Calculated properties

In experiments on unstrained ZnAl2O4 (Fd-3m), the highest zone-centre phonon is 758 cm⁻¹ (single crystal, Raman). When gahnite (zinc aluminate) (-3% equibiaxial strain in (110), other strain components zero) is calculated with DFT (r2SCAN) (remark: without LO-TO splitting), the ω_max(Γ) is 841 cm^-1.
When diyttrium carbide electride [R-3m] (under +3% shear between [11-20] and [1-100]) is calculated with HISS (remark: without LO-TO splitting), the ω_max(Γ) is 419 cm^-1.
When Ti2PtS4Se2 [C2/m] (lattice parameters set to Sn2PtS4Se2 values) is calculated with rVV10 (remark: without LO-TO splitting), the ω_max(Γ) is 325 cm^-1.
When Mg2Zn5O7 [R3m] is calculated with DFT (PBEsol) (remark: without LO-TO splitting), the ω_max(Γ) is 632 cm^-1.
When D0a NbNi3 (+2% [010] uniaxial strain) is calculated with hybrid DFT (HSE06) (remark: without LO-TO splitting), the ω_max(Γ) is 259 cm^-1.
When PdNi2AgCu2 [Cmmm] is calculated with HSE03 (remark: doubtful; without LO-TO splitting), the ω_max(Γ) is 260 cm^-1.
In experiments on CuGaSe2 (I-42d) at ambient pressure, the highest zone-centre phonon is 257 cm⁻¹ (polarised infrared reflectivity). When chalcopyrite copper gallium diselenide (at 0.5 GPa) is calculated with DFT (r2SCAN) (remark: without LO-TO splitting), the ω_max(Γ) is 251 cm^-1.
We ran DFT (r2SCAN) on CaSeO4 (calcium selenate) [I-4] (remark: without LO-TO splitting) and found that its ω_max(Γ) is 901 cm^-1.
When Sc2CrAuC [P4/mmm] (at 4 GPa) is calculated with SevenNet-0 (machine-learned potential) (remark: without LO-TO splitting), the ω_max(Γ) is 614 cm^-1.
We ran DFT (PBEsol) on MnCuZn6 [P4/mmm] (+2% biaxial strain in the (001) plane, other dimensions held) (remark: doubtful: it relaxed to a cell whose proportions differ from the given one's by over 8%; without LO-TO splitting) and found that its ω_max(Γ) is 210 cm^-1.
When Y6InSnC2 [Fm-3m] is calculated with GAM (remark: without LO-TO splitting), the ω_max(Γ) is 427 cm^-1.
We ran SevenNet-0 (machine-learned potential) on RhPt [P4/mmm] (remark: without LO-TO splitting) and found that its ω_max(Γ) is 159 cm^-1.
We ran SevenNet-l3i5 (machine-learned potential) on HfMoGe [Pnma] (+4.5% equibiaxial strain in (100), other strain components zero) (remark: without LO-TO splitting) and found that its ω_max(Γ) is 229 cm^-1.
We ran HSE12s on Al2PtPd [P4/mmm] (remark: without LO-TO splitting) and found that its ω_max(Γ) is 336 cm^-1.
We ran r2SCAN+D3(BJ) on Hf3Se2 [I4/mmm] (+0.5% [110] uniaxial strain) (remark: without LO-TO splitting) and found that its ω_max(Γ) is 200 cm^-1.
When In3Al3Sb2As4 [P3m1] (at 3 GPa) is calculated with DFT (PBEsol) (remark: without LO-TO splitting), the ω_max(Γ) is 381 cm^-1.